Simulation summary

MgCdHg2Se4 [Pmm2] by TPSSh -> theoretical bandgap energy 0.94 eV
Al4 Ge1 S10 Zr1 [Amm2] by TASK (remark: doubtful) -> average electron effective mass 1.24 m_e
MnCo$_{2}$Al [P4/mmm, no. 123] by PBEsol+DMFT -> largest local d moment surviving at long times in the paramagnet 3.275 Bohr magnetons, instantaneous d-shell moment (maximum over sites) 3.489 Bohr magnetons
Y$_{2}$PbSi [Amm2, no. 38] by DFT-PBEsol -> heat of formation -0.68 eV/atom
Cd5ZnS4TeSe [Pm] by hybrid DFT (HSE06) -> theoretical bandgap energy 1.26 eV
Pt$_{3}$PdCo$_{4}$ [P4mm, no. 99] by DFT (LDA) -> lowest zone-center optical phonon frequency (negative if imaginary) 62.51 cm-1
In$_{5}$C$_{3}$N [P6$_{3}$mc, no. 186], +0.75% biaxial strain in the (10-10) plane by PET-OMAD-S (machine-learned potential) -> cell volume per atom 16.8 Å3/atom
NbCo$_{4}$B$_{2}$ [Cmmm, no. 65], spins ferromagnetic by DFT-PBEsol -> heat of formation -0.38 eV/atom
CsLaCdS$_{3}$ [Cmcm, no. 63] by hybrid DFT (HSE06) -> theoretical direct gap E$_{g}$,dir 3.658 eV
TiWO$_{5}$ [Pmc2$_{1}$, no. 26] by DFT-PBEsol (remark: without LO-TO splitting) -> highest Γ-point phonon frequency 1019 cm-1
Cu$_{3}$SbSe$_{4}$ [I$\bar{4}$2m, no. 121] by AM05 -> cell volume per atom 22.7 Å3/atom; vs experiment: volume 22.59 Å³/atom (diffraction)
BaGaSiF [P4/nmm, no. 129] by PET-MAD-S 1.6 (machine-learned potential) -> Hill-averaged shear modulus G$_{H}$ 22.88 GPa, Young's modulus (Voigt–Reuss–Hill average) 59.85 GPa, elastic constant C$_{11}$ 84.84 GPa, elastic constant C$_{12}$ 45.22 GPa, elastic constant C$_{13}$ 39.86 GPa, elastic constant C$_{33}$ 58.53 GPa
Na$_{5}$NpO$_{6}$ [C2/m, no. 12], +2.25% biaxial strain in the (100) plane by DFT (r2SCAN) (remark: without LO-TO splitting) -> highest Γ-point phonon frequency 677 cm-1
C3H12GaN [R3m], at 6 GPa by HSE06+D3 (remark: doubtful) -> average electron effective mass 1.61 m_e
C$_{16}$H$_{22}$O$_{8}$ [P$\bar{1}$, no. 2], at 2 GPa by rVV10 -> lowest zone-center optical phonon frequency (negative if imaginary) 63.97 cm-1
La$_{2}$CoGa$_{8}$ [P4/mmm, no. 123], +2% uniaxial strain along [100] by PET-OMat-S (machine-learned potential) -> E$_{strain}$ 2.541 meV/atom, uniaxial stress σ (positive in tension) 1.982 GPa